{"compound": "PtRh3", "space_group": "P63/mmc", "system": "(0001) face, film 6.6 angstroms in thickness", "method": "HSE", "theoretical band gap [eV]": 0.00}
{"compound": "V2WRh", "space_group": "P4/mmm", "method": "HSE", "theoretical band gap [eV]": 0.00}
{"compound": "AlBiO3", "system": "(001) film, roughly 10 angstroms thick, using the ordered phase's crystallographic axes, outermost bismuth atoms replaced by yttrium", "method": "mBEEF", "theoretical band gap [eV]": 3.44}
{"compound": "orthorhombic perovskite CoNaF3", "system": "(100) face, film 11.2 angstroms in thickness", "method": "r²SCAN", "remark": "not the ground state", "theoretical band gap [eV]": 1.57}
{"compound": "ZnHf5", "space_group": "P4/mmm", "system": "(110) face, film 6.7 angstroms in thickness", "method": "HSE03", "theoretical band gap [eV]": 0.00}
{"compound": "KCsS", "space_group": "P4/nmm", "system": "(100) face, film 10.1 angstroms in thickness", "method": "HSE", "theoretical band gap [eV]": 2.46}
{"compound": "CuBaSb", "space_group": "P63/mmc", "system": "(11-20) face, film 6.8 angstroms in thickness", "method": "GGA-PBEsol", "theoretical band gap [eV]": 0.38}
{"compound": "SnRh2", "space_group": "Pnma", "system": "(110) face, film 5.0 angstroms in thickness", "method": "HSE", "theoretical band gap [eV]": 0.00}
{"compound": "CoCuSn2", "space_group": "P-6m2", "system": "(11-20) surface, 8.0 Å film", "method": "HSE12s", "theoretical band gap [eV]": 0.00}
{"compound": "PbAt2", "space_group": "R-3m", "system": "sheet, 2 monolayers", "method": "DFT-LDA", "theoretical band gap [eV]": 1.78}
{"compound": "ordered Cd0.25Hg0.5Zn0.25S", "space_group": "P3m1", "system": "(11-20) face, film 10.1 angstroms in thickness", "method": "HSEsol", "theoretical band gap [eV]": 1.94}
{"compound": "IrTa", "space_group": "Pmma", "system": "(100) face, film 6.9 angstroms in thickness", "method": "HSE", "theoretical band gap [eV]": 0.00}
{"compound": "Cu2GeSe3", "space_group": "Cmc21", "method": "AM05", "remark": "doubtful: the gap is so narrow that the bands may be crossed or inverted", "theoretical band gap [eV]": 0.05, "lab value": "Cu2GeSe3 (Imm2): band gap 0.8 eV (thermal gap)"}
{"compound": "VW2GeSi5", "space_group": "I4mm", "method": "r²SCAN", "theoretical band gap [eV]": 0.00}
{"compound": "Al2Pd5La", "space_group": "I4/mmm", "system": "(100) face, film 8.3 angstroms in thickness", "method": "HSE", "theoretical band gap [eV]": 0.00}
{"compound": "UNa4O5", "space_group": "I4/m", "system": "(001) face, film 6.9 angstroms in thickness", "method": "HISS+SOC", "theoretical band gap [eV]": 4.07}
{"compound": "cubic Mg2Ge", "system": "(110) face, film 9.0 angstroms in thickness", "method": "HISS", "theoretical band gap [eV]": 0.96, "lab value": "bulk Mg2Ge (Fm-3m): band gap 0.54 eV (polycrystal)"}
{"compound": "Au3Ag2BiIn2", "space_group": "Fmmm", "method": "HISS", "theoretical band gap [eV]": 0.00}
{"compound": "Nb4SbSe8", "space_group": "F-43m", "method": "vdW-DF2", "theoretical band gap [eV]": 0.00}
{"compound": "Al3AsSb2", "space_group": "I-4m2", "system": "(100) surface, 6.4 Å film", "method": "TASK", "theoretical band gap [eV]": 0.48}
{"compound": "IrNaS2", "space_group": "P-3m1", "system": "(10-10) face, film 6.3 angstroms in thickness", "method": "HSEsol", "theoretical band gap [eV]": 1.02}
{"compound": "Sn2SrO3", "space_group": "Cmcm", "method": "HSEsol", "theoretical band gap [eV]": 0.94}
{"compound": "Sc3BC3", "space_group": "P4/mmm", "method": "MGGAC", "theoretical band gap [eV]": 0.00}
{"compound": "InMn", "space_group": "P4/mmm", "method": "HISS", "theoretical band gap [eV]": 0.00}